Computed values

## Sn₂AuCuCa (space group P2/c, #13), superlattice period 2 + 2
DFT (PBEsol) results
volume: 22.4 Å³ per atom

## Sn₂Ni₃Cu₃ (space group P6̄m2, #187), superlattice period 1 + 1
PET-OMat-S (machine-learned potential) results
volume: 13.6 Å³ per atom

## Ga₂NiCo (space group P4/mmm, #123), superlattice period 3 + 3
DFT (PBEsol) results
volume: 11.7 Å³ per atom

## In₈TeSeS₂ (space group Pmm2, #25), superlattice period 1 + 1
DFT (PBEsol) results
volume: 25.9 Å³ per atom

## PbSnCo (space group P4/mbm, #127), superlattice period 1 + 1
SevenNet-0 (machine-learned potential) results
volume: 20.6 Å³ per atom

## Mn₄TiZr (space group F4̄3m, #216)
PET-OMat-S (machine-learned potential) results
volume: 13.5 Å³ per atom

## Au₂PdCuPt₂Ti₂ (space group P4̄m2, #115), superlattice period 1 + 1
DFT (PBEsol) results
volume: 14.9 Å³ per atom

## NiAs-type BaO (space group P63/mmc)
HSE06 hybrid DFT results
volume: 20.4 Å³ per atom

## TaYN₂ (space group P6₃/mmc, #194)
DFT (PBEsol) results
volume: 11.8 Å³ per atom

## cobalt monosilicide (space group Pnma, #62)
DFT (PBEsol) results
volume: 11.3 Å³ per atom

## CdMgAt₄ (space group I4̄, #82), superlattice period 1 + 1
r2SCAN meta-GGA results
volume: 46.2 Å³ per atom

## CsRbKCu3AsP (space group R3m), 1 + 1 superlattice
DFT (PBEsol) results
volume: 26.4 Å³ per atom

## triiron silicide (space group Pm3̄n, #223)
PET-OMat-S (machine-learned potential) results
volume: 11.4 Å³ per atom
experiment: Fe3Si (Fm-3m): volume = 11.24 Å³/atom (diffraction)

## SiGeS₄ (space group I4̄, #82), superlattice period 1 + 1
PET-OMat-S (machine-learned potential) results
volume: 24.4 Å³ per atom

## PbMgP₂ (space group I4̄2d, #122)
HSE06 hybrid DFT results
volume: 26.2 Å³ per atom

## Al₂AsP (space group P6̄m2, #187), superlattice period 3 + 3
HSE06 hybrid DFT results
volume: 16.9 Å³ per atom

## SnTiS₄ (space group Imma, #74), superlattice period 1 + 1
r2SCAN meta-GGA results
volume: 21.9 Å³ per atom

## AlWNb₂ (space group P4/mmm, #123)
PET-MAD-S 1.6 (machine-learned potential) results
volume: 16.9 Å³ per atom

## Rh₂LaSi₂O (space group I4/mmm, #139)
DFT (PBEsol) results
volume: 15.7 Å³ per atom

## ZnMgO₂ (space group P3m1, #156), superlattice period 3 + 3
rigid-ion Morse (force field) results
volume: 11.8 Å³ per atom

## beta-CuCNS (space group R3m)
HSE06 hybrid DFT results
volume: 17.9 Å³ per atom
experiment: CuCNS (Pbca): volume = 16.53 Å³/atom (diffraction)

## LaPd2SbAs (space group P4/nmm)
HSE06 hybrid DFT results
volume: 21.1 Å³ per atom

## Ag2ScAlO4 (space group P2/m), 3 + 3 superlattice
r2SCAN meta-GGA results
volume: 12.3 Å³ per atom

## ScLuSe₄ (space group P4mm, #99), superlattice period 3 + 3
r2SCAN meta-GGA results
volume: 21.2 Å³ per atom

## AlRe₄W (space group F4̄3m, #216)
DFT (PBEsol) results
volume: 15.6 Å³ per atom

## cesium triiodogermanate (space group R3m, #160)
DFT (PBEsol) results
remark: doubtful: the k-mesh, or the interpolation on it, may be too coarse
volume: 41.5 Å³ per atom
experiment: volume = 42.79 Å³/atom (293 K, diffraction)

## In₄NiCuAg₂ (space group P6̄m2, #187), superlattice period 1 + 1
SOGGA results
volume: 17.9 Å³ per atom

## SnCu₂MgSe₄ (space group P4̄2m, #111)
DFT (PBEsol) results
volume: 23.6 Å³ per atom

## CoNiCuAl3 (space group Pmma), 2 + 2 superlattice
SevenNet-0 (machine-learned potential) results
volume: 12.4 Å³ per atom

## SiGe (space group P2₁, #4), superlattice period 2 + 2
DFT-LDA results
volume: 18.9 Å³ per atom

## Ga₂Pd₂ScLa (space group P3̄m1, #164)
r2SCAN meta-GGA results
volume: 20.1 Å³ per atom

## InBiTeSe (space group R3m), 1 + 1 superlattice
DFT (PBEsol) results
volume: 29.6 Å³ per atom